First-principles data

When V3WMn8Al2Si2 (P4/mmm) is calculated with PBEsol, the volume is 11.6 Å³ per atom. When Ti2ZnGa (P4/mmm) is calculated with r2SCAN, the volume is 15.5 Å³ per atom. We ran r2SCAN+U on Cu3MnO4 (C2/m, no. 12) and found that its volume is 11.2 Å³ per atom. When MnVO4 (P2/c, no. 13) is calculated with r2SCAN+U, the volume is 9.8 Å³ per atom. When CaSiO2(OH)2 (I4cm, no. 108) is calculated with r2SCAN+rVV10, the volume is 10.3 Å³ per atom. When CaSiO2(OH)2 (Fdd2) is measured, the volume is 10.29 Å³/atom (diffraction). When Cs2InSbCl6 (R-3, no. 148) is calculated with r2SCAN, the volume is 35.0 Å³ per atom. When ScAlSi2 (P-3m1, no. 164) is calculated with r2SCAN, the volume is 17.8 Å³ per atom. We ran r2SCAN+U+rVV10 on K3Fe2Cl7F2 (Cm, no. 8) and found that its volume is 22.3 Å³ per atom. We ran r2SCAN on Mn4TaS8 (Cm, no. 8) and found that its volume is 20.5 Å³ per atom. We ran r2SCAN+U on CoPt2O3 (C2, no. 5) and found that its volume is 11.4 Å³ per atom. We ran r2SCAN on Cs3KBr4 (I-43m, no. 217) and found that its volume is 39.0 Å³ per atom. When ScRuAs (P-62m, no. 189) is calculated with r2SCAN+rVV10, the volume is 16.0 Å³ per atom. We ran r2SCAN+rVV10 on Sc2CSe (P6_3/mmc, no. 194) and found that its volume is 16.2 Å³ per atom. When Na2LiSb (P6_3/mmc, no. 194) is calculated with r2SCAN+rVV10, the volume is 25.4 Å³ per atom. We ran r2SCAN+rVV10 on AuMo2S4Br (Pmm2, no. 25) and found that its volume is 20.9 Å³ per atom. We ran PBE on In4SiS4 (P-42_1c, no. 114) and found that its volume is 29.8 Å³ per atom. We ran r2SCAN on CaNi (Pm-3m, no. 221) and found that its volume is 19.8 Å³ per atom. We ran PBE on Hg2AlF4 (I4/mmm) and found that its volume is 15.9 Å³ per atom. When PbBiO2I (Cmcm, no. 63) is calculated with rev-vdW-DF2, the volume is 22.7 Å³ per atom. When Rb2Zn3GeSb4 (C222, no. 21) is calculated with r2SCAN+rVV10, the volume is 29.2 Å³ per atom. When CsBaBr3 (Cmcm, no. 63) is calculated with HSEsol, the volume is 42.1 Å³ per atom. We ran PBE on BaRhSF (P4/nmm) and found that its volume is 19.7 Å³ per atom. When RbRh2Te2 (I4/mmm, no. 139) is calculated with r2SCAN+rVV10, the volume is 25.7 Å³ per atom. We ran r2SCAN on RbAuS2 (P4/mbm, no. 127) and found that its volume is 26.8 Å³ per atom.